Simulation summary

At the HSE06 level, orthorhombic perovskite potassium niobate shows a computed maximum bandgap in the neighbourhood of the Fermi energy of 3.427 eV and a computed HOMO-LUMO gap of 3.427 eV.

According to MS1, monoclinic AlNaSe₂ (space group C2/m, #12) has a computed maximum bandgap in the neighbourhood of the Fermi energy of 3.409 eV and a computed HOMO-LUMO gap of 3.409 eV.

According to WC, a neutral P-on-Ga antisite (site 3 of 4) in Ga4BNP4 (space group Cm) (30-atom cell) has a computed maximum bandgap in the neighbourhood of the Fermi energy of 0.543 eV and a computed HOMO-LUMO gap of 0.543 eV.

According to PBEsol, a neutral B vacancy (VB) in monoclinic CuRaB₂O₅ (space group C2, #5) (27-atom cell) has a computed maximum bandgap in the neighbourhood of the Fermi energy of 2.249 eV and a computed HOMO-LUMO gap of 0.120 eV.

According to HLE16, tetragonal SnGa₂ZnN₄ (space group I4̄, #82) has a computed maximum bandgap in the neighbourhood of the Fermi energy of 1.653 eV and a computed HOMO-LUMO gap of 1.653 eV.

According to SCAN, orthorhombic SZO (space group Pnma, #62) has a computed maximum bandgap in the neighbourhood of the Fermi energy of 4.261 eV and a computed HOMO-LUMO gap of 4.261 eV.

According to HISS, KScO2 (space group P63/mmc) has a computed maximum bandgap in the neighbourhood of the Fermi energy of 6.359 eV and a computed HOMO-LUMO gap of 6.359 eV.

According to HSE06, monoclinic lanthanum diselenide (space group C2/m, #12) has a computed maximum bandgap in the neighbourhood of the Fermi energy of 2.027 eV and a computed HOMO-LUMO gap of 2.027 eV. Experiment gives LaSe2 (P21/c) a band gap of 1.06 eV (film, optical transmission).

According to HSE06, a Mn substitutional on Cu (MnCu) in cubic copper(I) tetracyanoborate (space group P4̄3m, #215) (1 in 4) has a computed maximum bandgap in the neighbourhood of the Fermi energy of 3.564 eV, a cell spin magnetic moment of 4 μB and a maximum site-projected spin moment of 3.941 μB.

At the M06-HF level, hexagonal Mo₃WS₈ (space group P6̄m2, #187) shows a computed maximum bandgap in the neighbourhood of the Fermi energy of 6.142 eV and a computed HOMO-LUMO gap of 6.142 eV.

At the r2SCAN level, Cu substituting for Zn (site 3 of 5) in Be5Zn5S8Te2 (space group Cm) (1 in 10) shows a computed maximum bandgap in the neighbourhood of the Fermi energy of 1.476 eV and a computed HOMO-LUMO gap of 0.000 eV.

At the HSE06 level, neutral Cu at an interstitial site (Cuᵢ) in monoclinic VZrSi₂O₇ (space group C2, #5) (33-atom cell) shows a computed maximum bandgap in the neighbourhood of the Fermi energy of 1.500 eV, a computed HOMO-LUMO gap of 1.002 eV, a cell spin magnetic moment of 8 μB and a maximum site-projected spin moment of 2.632 μB.